PBEsol gives FeMnCaAs$_{2}$ (I$\bar{4}$m2) a cell parameter a of 3.795 Å, a c lattice constant of 11.57 Å, a density of 5.990 g cm⁻³ and an avg. NN distance r$_{NN}$ of 2.489 Å. EAM (force field) predicts that hcp Ag (P63/mmc) (+1% uniaxial strain along [0001], other dimensions held) has a strain energy E$_{s}$ of 0.943 meV atom⁻¹ and a uniaxial stress σ (positive in tension) of 1.734 GPa. HSE06@PBE predicts that Ga$_{2}$Tl$_{2}$Se$_{3}$Te (P3m1) (remark: doubtful: the step to a band edge, which was taken from another method's bands, may not hold here) has a calculated band gap E$_{g}$ of 0.00 eV. PET-MAD-S 1.6 (machine-learned potential) gives C15 V$_{2}$Ta (uniaxially strained by -1.5% along [001]) a V/N of 14.8 Å³/atom. When unstrained V2Ta (Fd-3m) is measured, the volume is 15.29 Å³/atom (diffraction). PBE gives TiO2 (Fd-3m) a bulk modulus B$_{0}$ of 90 GPa. Experiment gives TiO2 (rutile, P42/mnm) a bulk modulus of 209 GPa (ultrasonic). HSE06@PBE gives SnGe$_{3}$Se$_{3}$Te (Pm) (uniaxially strained by -0.75% along [010]) a calculated smallest valence-to-conduction band gap at the same k-point of 1.111 eV. PBE gives HgSO$_{4}$ (F$\bar{4}$3m) (2 GPa) (remark: doubtful) a hole eff. mass (directional harmonic avg.) of 5.958 m_0. SevenNet-0+D3(BJ) (machine-learned potential) predicts that AgLi$_{2}$Cl$_{3}$ (C2/m) has a ΔH$_{f}$ of -1.50 eV atom⁻¹. HSE06 predicts that Sc$_{2}$GaInN$_{4}$ (P3m1) (P3m1 ordered phase, 10% dissimilar pairs) (remark: doubtful: it includes the strain energy of another functional's geometry) has an energy relative to the P3m1 ordering with 20% unlike pairs of -7.700 meV atom⁻¹. PET-OMat-S (machine-learned potential) predicts that FeIn2S4 (Fd-3m) has a Voigt–Reuss–Hill shear modulus of 29.94 GPa, a Hill-averaged Young's modulus of 78.44 GPa, a C11 of 95.13 GPa, a C12 of 55.64 GPa, a C44 of 39.58 GPa and a ν$_{H}$ of 0.310. PBEsol gives beta-AlNi a V/N of 11.7 Å³/atom. As measured, it has a volume of 11.96 Å³/atom (diffraction). LDA predicts that VTiNb$_{2}$Se$_{8}$ (C2/m) has a DOS near E$_{F}$ (about ±0.4 eV) of 0.667 states/eV per atom, a degree of spin polarisation around E$_{F}$ of 15.46 % and a largest atomic spin magnetic moment of 0.958 μB. PBEsol predicts that CuPt-ordered AlGaAs$_{2}$ (1 GPa) has a lowest optical phonon frequency at Γ (imaginary shown as negative) of 61.48 cm⁻¹. PBE gives HfZr$_{3}$O$_{8}$ (Amm2) (remark: doubtful) a hole eff. mass (directional harmonic avg.) of 1.203 m_0. PBE gives YGaN2 (P3m1) (remark: doubtful) a static k value of 15.1. PET-OMAD-S (machine-learned potential) predicts that MoNb$_{5}$N$_{6}$ (Amm2) (uniaxially strained by +1% along [010]) has a V/N of 10.4 Å³/atom. LDA gives GeSi$_{9}$ (R3m) (+3% isotropic strain within the (0001) plane) a V/N of 21.0 Å³/atom. PET-OMat-S+D3(BJ) (machine-learned potential) predicts that MoW$_{3}$Se$_{4}$Te$_{4}$ (Pmm2) has a V/N of 22.5 Å³/atom. LAK predicts that Cu3Au-type MnNi$_{3}$ has a DOS near E$_{F}$ (about ±0.2 eV) of 0.364 states/eV per atom, an average Fermi velocity of 4.977 10⁵ m/s, a degree of spin polarisation around E$_{F}$ of -29.18 % and a largest atomic spin magnetic moment of 3.583 μB. Measurements on it find an ordered moment of 3.5 μB (for Mn, roughly). LDA gives Ta2MoHg (Fm-3m) (at 4 GPa) (remark: doubtful) an electronic density of states at the Fermi level N(E$_{F}$) of 0.289 states/eV per atom and an average Fermi velocity of 2.490 10⁵ m/s. PBEsol predicts that Al2GaP2As (P3m1) has a density of 3.411 g cm⁻³, an avg. NN distance r$_{NN}$ of 2.377 Å, a cell parameter a of 3.909 Å, a c lattice constant of 9.588 Å and a mean Al-site bond distance (CN = 4) of 2.403 Å. PBE gives Si2CGe (R3m) a V/N of 16.2 Å³/atom. PBE gives CdBa2Ca2Pd3O8 (P4/mmm) a DOS near E$_{F}$ (about ±0.4 eV) of 0.259 states/eV per atom. PBE gives AsAlO3 (R3m) (at 6 GPa) a hole eff. mass (directional harmonic avg.) of 1.388 m_0.